Computed values

HSE06 predicts that Ruddlesden-Popper Ba2ZrO4 (space group I4/mmm, No. 139) (uniaxial strain ε = +2% along [100]) has a calculated band gap of 4.50 eV.
SCAN predicts that InGa2AlSb4 (space group R3m) has a calculated band gap of 0.00 eV.
r2SCAN predicts that Al2BAs3 (space group P3m1, No. 156) (at 1.5 gigapascals) has a calculated band gap of 0.76 eV.
DD-RSH-CAM gives CuInGeS4 (space group I-4) (+3% biaxial strain in the (100) plane, other dimensions held) a calculated band gap of 2.77 eV.
LMBJ gives HgCdSSe (space group P6_3mc, No. 186) a calculated band gap of 1.05 eV.
HSE06 predicts that NbAs (space group I41md) (-2.4% biaxial strain in the (100) plane) has a calculated band gap of 0.00 eV. Experimentally, unstrained NbAs (I41md) has a band gap of 0 eV (a metal, no gap).
TASK gives BAl6Sb6As (space group R3m) (remark: doubtful: so small a gap may close between the k-points) a calculated band gap of 0.07 eV.
MGGAC predicts that Co2PdSn4 (space group R-3m, No. 166) has a calculated band gap of 0.00 eV.
EV93 predicts that NiSbAs (space group P2_1/c, No. 14) (same cell size and shape as IrSbAs) has a calculated band gap of 0.00 eV.
r2SCANh gives Y2S2Te (space group P-3m1, No. 164) a calculated band gap of 2.49 eV.
LDA predicts that CsNaTe (space group P-6m2, No. 187) has a calculated band gap of 1.47 eV.
HSE06 predicts that ZrWGe (space group P-62m, No. 189) has a calculated band gap of 0.00 eV.
WC predicts that ilmenite-type MgSiO3 has a calculated band gap of 6.16 eV. Measurements on MgSiO3 (enstatite, Pbca) find a band gap of 8.8 eV (300 K, normal-incidence specular reflectance).
HISS+SOC gives AgHg2InS4 (space group Cm) a calculated band gap of 1.18 eV.
HSE06 predicts that SrCaCuGa (space group R3m, No. 160) has a calculated band gap of 0.00 eV.
PBEsol gives ordered Ga0.25Al0.75N (space group C2/m, No. 12) (at 12 gigapascals) a calculated band gap of 3.49 eV. When Ga0.25Al0.75N (alloy, wurtzite, P63mc) is measured, the band gap is 5.25 eV (film, 300 K, deep-UV photoluminescence).
OFR2 predicts that Al3B2P3As2 (space group R3m, No. 160) (-0.75% biaxial strain parallel to (0001)) has a calculated band gap of 0.54 eV.
GW (G0W0@r2SCAN) predicts that cubic BaF2 (space group Fm-3m, No. 225) (+0.8% biaxial strain parallel to (110)) has a calculated band gap of 9.79 eV. Measurements on unstrained BaF2 (Fm-3m) find a band gap of 10.5 eV.
SCAN+rVV10 predicts that ordered Ba0.2Ca0.8O (space group C2/m, No. 12) has a calculated band gap of 3.55 eV.
SCAN0 gives CsScBiH (space group P3m1, No. 156) a calculated band gap of 3.24 eV.
HSE06 gives MgZnIn4O8 (space group F-43m, No. 216) (uniaxial strain ε = -2.25% along [111]) a calculated band gap of 3.23 eV.
PBEsol gives TlAu2Sb (space group Pm, No. 6) a calculated band gap of 0.00 eV.
HISS predicts that GeS (space group P4/nmm, No. 129) has a calculated band gap of 1.25 eV. When GeS (orthorhombic, Pnma) is measured, the band gap is 1.65 eV (direct).
LDA gives β-Al2TiO5 (space group Cmcm, No. 63) (uniaxial strain ε = -2% along [001]) a calculated band gap of 2.87 eV.